DFT results

When trigonal In4Se3S (P3m1) is calculated with PET-OMat-S+D3(BJ) (machine-learned potential), the formation energy is -0.51 eV per atom.
We ran PBE+D4 on trigonal ZnCd2Cl6 (P-3m1) (ε_[11-20] = +4.5%, uniaxial) (remark: doubtful) and found that its hole effective mass (harmonic mean over directions) is 1.356 m₀.
We ran MACE-MPA-0 (machine-learned potential) on FeIr6Au (P4/mmm) (remark: without LO-TO splitting) and found that its highest Γ-point phonon frequency is 195 cm-1.
We ran DFT (PBE) on monoclinic Zn2SeTe (Cm) and found that its atomic volume is 26.3 Å^3/atom.
When monoclinic Si2GeN4 (P21/m) (+2.4% shear deformation between [100] and [010]) is calculated with r2SCAN meta-GGA, the theoretical band gap is 4.20 eV.
When hexagonal InCoNi (P63/mmc) is calculated with WC, the magnetization M is 0.32 μB per atom.
When cubic SnSi3Ge4 (P-43m) is calculated with SevenNet-0 (machine-learned potential) (remark: without LO-TO splitting), the highest Γ-point phonon frequency is 331 cm-1.
We ran PET-OMat-S (machine-learned potential) on TiPdSi2 (Pmc21) and found that its atomic volume is 15.0 Å^3/atom.
We ran HSE06 hybrid DFT on tetragonal SnCdIn2O4 (P4mm) (remark: doubtful: the step to a band edge, which was taken from another method's bands, may not hold here) and found that its theoretical E_g^dir is 0.785 eV.
When GaSb (Pmmn) (on the lattice of InSb) is calculated with DFT (PBE), the electronic DOS in a window of about ±0.4 eV centered on the Fermi energy is 0.529 states/eV per atom and the maximum zone-centre phonon frequency ω_max of the modelled cell is 88.54 cm-1.
When HfSiS (P4/nmm) (+1% biaxial strain in the (001) plane) is calculated with DFT (PBEsol), the wavenumber of the lowest-lying optical phonon at the Brillouin zone centre (negative if imaginary) is 97.82 cm-1.
When triclinic GaScGeSiO7 (P1) (-3% biaxial strain in (001), no Poisson relaxation) is calculated with HSE06 hybrid DFT, the theoretical band gap is 6.23 eV.
When a sheet of ZrSnS2Se2 (+1% biaxial strain in its plane) is calculated with DFT (PBEsol) (remark: doubtful: the gap is so narrow that the bands may be crossed or inverted), the theoretical band gap is 0.06 eV.
When tetragonal Mo2N (I41/amd) ((001)-plane biaxial strain: +1.2%) is calculated with DFT (PBEsol), the lattice strain perpendicular to the (001) planes is -1.249 %.
When ZrTiGe2 (R-3m) is calculated with rev-vdW-DF2, the electronic DOS in a window of about ±0.2 eV centered on the Fermi energy is 0.271 states/eV per atom.
We ran CHGNet 0.3.0+D3(BJ) (machine-learned potential) on wurtzite AlN (P63mc) (+1.6% biaxial strain in the (10-10) plane) and found that its atomic volume is 10.6 Å^3/atom. In experiments on unstrained AlN (P63mc), the volume is 10.43 Å³/atom (diffraction).
When trigonal Hf2N2Se (P-3m1) (lattice fixed to that of Hf2N2S) is calculated with r2SCAN meta-GGA, the compression modulus is 212 GPa.
When Si5Ge7 (C2) is calculated with DFT-LDA, the atomic volume is 18.8 Å^3/atom.
We ran DFT-LDA on rhombohedral WS2 (under 1.5 GPa pressure) and found that its atomic volume is 16.7 Å^3/atom. In the lab, WS2 (R3m) at ambient pressure shows a volume of 17.74 Å³/atom (diffraction).
We ran SCAN on monoclinic Ti3ZrO8 (P2) (ε_[001] = -1.6%, uniaxial) and found that its theoretical E_g^dir is 3.287 eV.
We ran DFT (PBE) on trigonal NbTaN2 (P3m1) and found that its unit cell dimension a is 3.169 Å, its length of lattice vector c is 12.13 Å, its density ρ is 9.506 g/cc and its average distance from each atom to its closest neighbor is 1.982 Å.
When rhombohedral AlBNAs (R3m) ((0001)-plane biaxial strain: -0.75%) is calculated with DFT (PBEsol), the unit cell dimension a is 3.227 Å, the length of lattice vector c is 16.29 Å, the density ρ is 4.298 g/cc, the average distance from each atom to its closest neighbor is 1.785 Å, the minimum distance from N to its nearest neighbors is 1.581 Å and the longest N bond length in the first coordination shell is 1.581 Å.
When CaMgCl4 (P4/mmm) is calculated with HSE06 hybrid DFT, the theoretical E_g^dir is 4.581 eV.
When trigonal GaIn3Se2S2 (P3m1) ((0001)-plane biaxial strain: +1.5%) is calculated with PET-MAD-S 1.6+D3(BJ) (machine-learned potential), the E(ε) − E(0) is 3.533 meV atom⁻¹ and the average in-plane normal stress (+ tensile, − compressive) is 1.370 GPa.
When monoclinic CuVCl2F (C2/m) (under 4.5 GPa pressure) is calculated with BLYP, the theoretical band gap is 0.54 eV.
When orthorhombic TaBiBa2O6 (Pmm2) is calculated with DFT (PBEsol) (remark: doubtful), the m_e* is 1.24 m₀.
When monoclinic W3TaGe2Si6 (Cm) is calculated with WC, the electronic DOS in a window of about ±0.4 eV centered on the Fermi energy is 0.244 states/eV per atom.
We ran DFT (PBE) on monoclinic ZrSiC2 (Cm) (ε_[001] = -1%, uniaxial) and found that its atomic volume is 12.2 Å^3/atom.
We ran DFT (PBE) on rhombohedral CdCuGe2O6 (R3) and found that its density ρ is 6.288 g/cc, its average distance from each atom to its closest neighbor is 1.957 Å, its unit cell dimension a is 5.117 Å, its length of lattice vector c is 14.58 Å and its Cu-site bond length averaged over the 6 nearest neighbours is 2.195 Å.
When 3R-MoSe2 (R3m) (-1% biaxial strain in the (0001) plane) is calculated with PBE+D3(BJ), the wavenumber of the lowest-lying optical phonon at the Brillouin zone centre (negative if imaginary) is 169.3 cm-1, the average high-frequency dielectric constant is 14.52 and the directionally averaged long-wavelength refractive index is 3.810. Experimentally, unstrained MoSe2 (2H, P63/mmc) has an electronic permittivity of 17.1 (in the basal plane, infrared reflectivity). Experimentally, unstrained MoSe2 (P63/mmc) has a refractive index of 4.22.
When hexagonal NbInS4 (P-6m2) (+2.4% biaxial strain in (0001), no Poisson relaxation) is calculated with DFT-LDA, the electronic DOS in a window of about ±0.2 eV centered on the Fermi energy is 1.151 states/eV per atom.
When zinc-blende GaAs (F-43m) (ε_[110] = +4.5%, uniaxial) is calculated with DFT (PBE), the atomic volume is 24.3 Å^3/atom. Experiment gives unstrained GaAs (F-43m) a volume of 22.59 Å³/atom (diffraction).